Calculated properties

BeSi₄O₉ (space group C2) was studied in DFT-HSE06, where its calculated bandgap equals 7.58 eV.

Within DFT-HSE06, AlCrV₂O₆ (space group Ibca) is found to have a calculated bandgap of 2.77 eV.

Within DFT-HSE06, CaO₂ (space group C2/c) is found to have a calculated bandgap of 5.32 eV.

Within DFT-r2SCAN, CuSc₇Zr₈N₁₆ (space group Cm) is found to have a calculated bandgap of 0.00 eV.

Within DFT-HSE06, Na4AlSe3 (space group C2/m) is found to have a calculated bandgap of 2.85 eV.

LiNiAlI₆ (space group R3) was studied in DFT-HSE06, where its calculated bandgap equals 2.77 eV.

Mg₂₄IrMo₆ReN₃₂ (space group Cm) was studied in r2SCANh, where its calculated bandgap equals 1.28 eV.

In the lab, Li2PtO3 (C2/m) shows a band gap of 2.3 eV (UV-visible reflectance). Li₂PtO₃ (space group C2/m) was studied in DFT-HSE06, where its calculated bandgap equals 3.81 eV.

Ba2In2Se5 (space group Pna21) was studied in DFT-HSE06, where its calculated bandgap equals 2.31 eV.

Within r2SCAN+rVV10, La₂MgSiN₄ (space group P2₁/m) is found to have a calculated bandgap of 1.35 eV.

Within DFT-HSE06, Hf(CN₂)₂ (space group Pbcn) is found to have a calculated bandgap of 4.12 eV.

Within DFT-HSE06, LiAg₂₄Ca₇F₄₈ (space group Cm) is found to have a calculated bandgap of 0.44 eV.

Within DFT-PBEsol, Sc14Sn4B18N3 (space group P-3m1) is found to have a calculated bandgap of 0.00 eV.

MgCdSe₂ (space group P-4m2) was studied in HSE06+D3, where its calculated bandgap equals 2.59 eV.

Measurements on Lu2O3 (Ia-3) find a band gap of 5.5 eV (optical edge). Within DD-r2SCANH with spin-orbit coupling, Lu₂O₃ (space group Ia-3) is found to have a calculated bandgap of 6.44 eV.

CsLi₄AlAs₂S (space group Ibam) was studied in DFT-HSE06, where its calculated bandgap equals 2.17 eV.